First-principles data

unsupported 6-cation-layer ZrO2 (101) slab cleaved from the tetragonal P42/nmc phase, indexing cell: 3.6 × 3.6 × 5.2 Å, adsorbates: none; one-shot HSE06 on r²SCAN+rVV10 orbitals and geometries (remark: not checked against measurements; the k-mesh can miss a band edge); electron affinity from the bulk CBM, averaged over both surfaces: 2.50 eV
InGaZnO4 (amorphous, low density, 5.24 g/cm³), 96 O atoms, non-defective cell, melt-quench realization 2; r2SCAN (remark: such values missed their lab check; a learned potential made the glass); average absolute nuclear quadrupole coupling constant C_Q of ¹⁷O across all sites: 3.85 MHz; site-averaged magnitude of the ¹⁷O NMR quadrupolar coupling C_Q (55 sites with 3 metal atoms in the first coordination shell): 4.68 MHz; site-averaged magnitude of the ¹⁷O NMR quadrupolar coupling C_Q (41 sites with 4 metal atoms in the first coordination shell): 2.74 MHz
amorphous In-Ga oxide (In:Ga = 1:1), Ga atom (bonded to 4 O; 2.41 Å from the defect) at interstitial H (charge -1; as a hydroxyl; nearest metals Ga at 2.4 Å, In at 2.6 Å, Ga at 2.9 Å, Ga at 3.0 Å and Ga at 3.1 Å); r2SCAN (remark: such values missed their lab check; a learned potential made the glass; metals trap two of the electrons, and in HSE06 such forms are almost never as stable as charge +1; includes a lasting rearrangement of the glass); nuclear quadrupole coupling constant C_Q of ⁷¹Ga: 30.2 MHz; quadrupolar asymmetry: 0.26
the gas-phase dissociation HfCpBr2⁺ → HfBr2⁺ + Cp; ωB97M-V//ωB97X-D3(BJ) (remark: not checked against measurements); ΔE of dissociation at 0 K: 5.48 eV
a-Si3N4 with an areal density of 4.3 per nm² for NH2 and 4.3 per nm² for NH, reaction NH2* + Hacac → acac* + NH3 (Hacac = acetylacetone (enol)), 1.16 nm² surface unit cell, gas-phase pressure of 10 Pa; transition-state theory on rev-vdW-DF2//r²SCAN+rVV10 (remark: this method missed its lab check on sticking probabilities; a higher saddle may lie on the way; an upper limit; its edge-sharing tetrahedra may be unusually reactive; one patch of a glass that a learned potential made; the slab has a lower form); log10(r_net / s⁻¹) per site at 150 °C, competing reactions neglected: -4.7; log10(r_net / s⁻¹) per site at 250 °C, competing reactions neglected: -4.2; log10(r_net / s⁻¹) per site at 350 °C, competing reactions neglected: -3.7; log10(r_net / s⁻¹) per site at 450 °C, competing reactions neglected: -3.4
bulk LaF3 (P-3c1), etch reaction LaF3(s) + 2 CH3OH(g) → LaF(OCH3)2(g) + 2 HF(g); ωB97M-V//r²SCAN+rVV10 (remark: only r2SCAN+rVV10 has a lab check's verdict); overall reaction energy, normalised to the number of atoms removed: 6.02 eV
anatase-type TiO2 containing 2 interstitial H and 1 Ti-site Zn for every 8 formula units, lowest-energy arrangement identified, zero stress, space group P1, ideal anatase setting with a ≤ b, monodomain, clamped (constant-strain) response at 0 K; PBEsol (remark: the same calculation in r2SCAN+rVV10 missed its lab check); minimum eigenvalue of the total (electronic + ionic) dielectric tensor: 23.4; intermediate principal component of the diagonalized static dielectric tensor: 64.7; maximum principal static relative permittivity: 72.1
symmetric tilt boundary on the (10-14) plane of hcp titanium, rotation axis [1-210]; LDA + Landauer transport (remark: the same calculation in r2SCAN missed its lab check; its magnetic state is unsure); specific resistance of the spin-up channel: 4.49 fΩ m²; spin-down specific resistance: 4.49 fΩ m²
wurtzite GaN (P63mc, #186), interstitial H (H_i), charge -1, C3v symmetry, local vibrational mode: the 2nd highest of 2; r2SCAN; harmonic vibrational wavenumber: 1256 cm-1; ω_harm (defect H → D): 923 cm-1
gas-phase reaction Al(C2H5)2(dmap) → AlH(C2H5)(dmap) + C2H4, dmap: 1-dimethylamino-2-propoxide; r²SCAN-D4//PBE0-D3(BJ) (remark: the same calculation in ωB97M-V missed its lab check on main-group barriers); ΔH‡(298 K), single step: 186.0 kJ/mol
amorphous In-Ga-Zn oxide (In:Ga:Zn = 2:1:1), O atom (bonded to 1 In, 1 Ga and 1 Zn; 1.64 Å from the defect) at interstitial H (charge +1; as a hydroxyl; nearest metals Ga at 2.4 Å, In at 2.5 Å, Zn at 2.6 Å, In at 2.6 Å and Zn at 3.0 Å); HSE06 on r²SCAN geometries (remark: such values missed their lab check; a learned potential made the glass); ¹⁷O quadrupolar coupling constant C_Q: -3.62 MHz
glassy La2Si2O7, reaction La-O + H2O → La-OH + H-O of one molecule with one La-O bond, 3 typical bonds, averaged; PBE0-D3(BJ) on r²SCAN+rVV10 geometries (remark: barely checked against measurements; a learned potential made the glass; probably about 0.2 eV too low, to judge by coupled cluster on molecules; the search is unsure in glasses with a metal; many such bonds gave no path; at some sites the attacked bond doesn't fully break; at some sites a higher saddle may lie on the way); transition state energy ETS (referenced to the free gas and pristine glass): 0.25 eV
decomposition of adsorbed Rh(cyclo[C(CH2)CHCHCHCH])(1,3-cyclohexadiene) to adsorbed Rh(1,3-cyclohexadiene) and adsorbed cyclo[C(CH2)CHCHCHCH] on the (211) surface of rhodium, chd: 1,3-cyclohexadiene; optB88-vdW//rev-vdW-DF2 (remark: this method puts whole depositions too far uphill; a bond is so stretched that an adsorbate may be little more than its pieces); surface reaction energy ΔE, each adsorbate in its own cell: -0.76 eV
gas-phase oxygen atom transfer reaction MoO3 + CO → MoO2 + CO2; PW6B95-D3(BJ)//ωB97X-D3(BJ) (remark: the same calculation in ωB97M-V missed its lab check on activation energies; the saddle lies below the separated products; part of the path wasn't followed, so the barrier may be higher); activation enthalpy ΔH‡ at 298 K relative to separated reactants (singlet pathway): -53.6 kJ/mol
NH2NH adsorbed on Mo(110) with an Br precoverage of 6.2 nm⁻², 1.12 nm² of surface per periodic cell; optB88-vdW//rev-vdW-DF2 (remark: the same calculation in rev-vdW-DF2 missed its lab check on clean surfaces); energy of formation from NH3(g) and H2(g): -0.06 eV; weakening of adsorption relative to the clean surface (positive if weaker): 0.34 eV
YCd3 (Fm-3m); r2SCAN; unit cell dimension a: 7.131 Å [experiment: a = 7.412 Å (diffraction)]
wurtzite ZnO with Mg on 66.7% of the cation sites, (0001) film at +2% biaxial strain, one quasi-random Mg32Zn16O48 cell, single domain; r²SCAN+rVV10 (remark: not checked against measurements); piezoelectric coefficient e33: 2.35 C m⁻²; piezoelectric coefficient e31: -0.68 C m⁻²; piezoelectric coefficient e15: -0.33 C m⁻²; effective piezoelectric stress coefficient e31,f of a clamped film: -3.35 C m⁻²
I in place of one Si atom 0.4 Å below the Si-terminated NbSi2(10-12) surface, I relaxes off the site; rev-vdW-DF2 (remark: this method missed its lab check on pure metals); ΔE for host + HI(g) → host with I replacing one Si + ½ H2(g) + Si(s): -1.42 eV; energy of segregation from the corresponding site 4.1 Å deep to this site (negative if favorable): -4.32 eV
one Ru atom adsorbed on free-standing monolayer h-BN with a six-atom (one-ring) hole whose 6 rim atoms are each capped by one H; r²SCAN+rVV10 (remark: this method missed its lab check; a lower site may be missing; the atom pulls one of the sheet's from its place; a lower state that displaces an atom of the sheet isn't counted); binding energy at the most stable site, relative to the free atom (positive = bound): 1.74 eV; energy change on moving one Ru atom from the bulk to its most stable site: 4.94 eV; energy relative to an adatom on the pristine sheet at its deepest site: -0.85 eV
supported Mo_6 cluster on surface-fluorinated α-Al2O3(0001) carrying 15.3 bridge-bonded F atoms/nm², most stable structure located, not reacted with the substrate; HSE06+D3(BJ)//r²SCAN+rVV10 (remark: the same calculation in r2SCAN+rVV10 missed its lab check); cluster binding energy per atom vs. separated adatoms on the surface (positive = bound): 2.16 eV; mean adsorption energy per atom relative to free atoms (positive = exothermic): 2.48 eV; fragmentation energy into adsorbed clusters of 4 and 2 atoms: 4.26 eV
a single Cr adatom on Si(111), with one H on each top Si atom; r²SCAN+rVV10 (remark: may depend on the cell and k-mesh); nearest-neighbor H distance at the lowest-energy site: 2.06 Å; perpendicular height over the clean surface's highest atom, in the most favorable site: -0.41 Å; Bader charge in the ground-state adsorption site: 0.83 e; unsigned Hirshfeld spin moment of the adatom in its ground-state adsorption site: 4.18 μB
gas-phase reaction Sr(MeCp)2 → Sr(MeCp) + MeCp; CCSD(T)//PBE0-D3(BJ) (remark: not checked against measurements); bond dissociation enthalpy (BDE) at 298 K: 366.3 kJ/mol
the transition state of the gas-phase silylation HfI4 + Si2H6 → Hf(SiH3)I3 + SiH3I, singlet path; ωB97X-D3(BJ); forming Si–I bond length: 2.53 Å; Mayer bond order of the incipient Si···I bond: 0.87
tetragonal HfO2 (P42/nmc) with cation sites 6.25% occupied by Sc and O sites 1.56% vacant for compensation and 3.12% vacant uncompensated, σ = 0, single SQS configuration, Hf30Sc2O61; r²SCAN+rVV10 (remark: the tetragonal cell is distorted, and is tetragonal only on average); ρ: 10.136 g/cm³; effective phonon frequency of the polar modes: 267 cm-1